- TiSi3C4 (space group P-4m2, No. 115): GFN1-xTB (tight binding) volume 11 A^3/atom
- LaLuSc2O6 (space group I-42m, No. 121): MACE-MPA-0 (machine-learned potential) volume 13 A^3/atom
- ordered Sn0.5Si0.5O2 (space group F-43m, No. 216): DFT (PBEsol) volume 22 A^3/atom
- GaAl2As3 (space group P3m1), +0.5% biaxial strain in the (0001) plane: DFT (r2SCAN) volume 23 A^3/atom
- NbRu (space group P4/mmm, No. 123), under 3 GPa: DFT (PBEsol) volume 15 A^3/atom; vs measured: NbRu (P4/mmm) at ambient pressure: volume = 15.21 Å³/atom (diffraction)
- TiWO5 (space group Pmn21): PET-MAD-S 1.6 (machine-learned potential) volume 13 A^3/atom
- ordered Ni2Ge0.25Si0.75 (space group Imm2, No. 44), under 4 GPa: GFN1-xTB (tight binding) volume 12 A^3/atom
- La4TiCAs4 (space group P-6m2, No. 187), under 6 GPa: PET-OMat-S (machine-learned potential) volume 29 A^3/atom
- NbMo2N3 (space group P-6m2, No. 187), biaxially strained by -1% in the (10-10) plane: PET-OMat-S (machine-learned potential) volume 10 A^3/atom
- SnSi7 (space group R3): DFT (PBE) volume 20 A^3/atom
- NaCuH2S2 (space group C2, No. 5): DFT (r2SCAN) volume 19 A^3/atom
- ordered NbAs0.5P0.5 (space group P-6m2, No. 187): MACE-MPA-0 (machine-learned potential) volume 16 A^3/atom
- TaNbCo4 (space group P-3m1), +1% biaxial strain in the (0001) plane: MACE-MPA-0 (machine-learned potential) volume 13 A^3/atom
- Ag2BiAsSnS6 (space group P312, No. 149): SevenNet-l3i5 (machine-learned potential) volume 23 A^3/atom
- SrHfP2 (space group R-3m, No. 166), under 2 GPa: DFT (PBEsol) volume 21 A^3/atom
- InGa2B2As5 (space group I-4m2, No. 119): DFT (PBEsol) volume 20 A^3/atom
- Mg6S4TeSe (space group R3, No. 146): PBE+D3 volume 25 A^3/atom
- Au2InSb (space group P4/mmm, No. 123): DFT (PBEsol) volume 21 A^3/atom
- rutile titanium dioxide: CHGNet 0.3.0 (machine-learned potential) volume 11 A^3/atom; vs measured: volume = 10.39 Å³/atom (diffraction)
- CoTi2 (space group Fm-3m, No. 225): optB88-vdW volume 16 A^3/atom; vs measured: CoTi2 (Fd-3m): volume = 12.70 Å³/atom (diffraction)
- Sn2Sb2Se5 (space group Cm, No. 8), biaxially strained by +1.6% in the (001) plane: PET-OMat-S (machine-learned potential) volume 30 A^3/atom
- Ba2Bi2O2Se3 (space group C2/m, No. 12), under uniaxial strain of +1.5% in the [010] direction: PET-MAD-S 1.6 (machine-learned potential) volume 27 A^3/atom; vs measured: unstrained Ba2Bi2O2Se3 (P21/c): volume = 26.45 Å³/atom (295 K, diffraction)
- scandium aluminate (space group C2/m, No. 12), biaxially strained by -2.25% in the (001) plane: rigid-ion Morse (force field) volume 10 A^3/atom; vs measured: unstrained ScAlO3 (Pnma): volume = 9.30 Å³/atom (293 K, diffraction)
- PbTi2SnO6 (space group P4/mmm, No. 123): DFT-LDA volume 12 A^3/atom
- niobium phosphide (space group I4_1md, No. 109), under 6 GPa: optB88-vdW volume 16 A^3/atom
- YGa2BN4 (space group Pm, No. 6): PET-OMAD-S (machine-learned potential) volume 11 A^3/atom
- LiLuO2 (space group R-3m, No. 166): DFT-LDA volume 11 A^3/atom
- ordered HfSn0.5Ge0.5O4 (space group Cmmm, No. 65): MACE-MPA-0 (machine-learned potential) volume 12 A^3/atom
- AgAu2Sn (space group F-43m, No. 216): DFT-LDA volume 18 A^3/atom
- Ca3Mg3N4 (space group P2/m, No. 10): DFT (r2SCAN) volume 16 A^3/atom
- ordered Mg0.5Zn0.5GeO2 (space group P3m1, No. 156): DFT (PBE) volume 16 A^3/atom
- ordered ZnS0.5Se0.5 (space group P3m1, No. 156): PBE+SOC volume 22 A^3/atom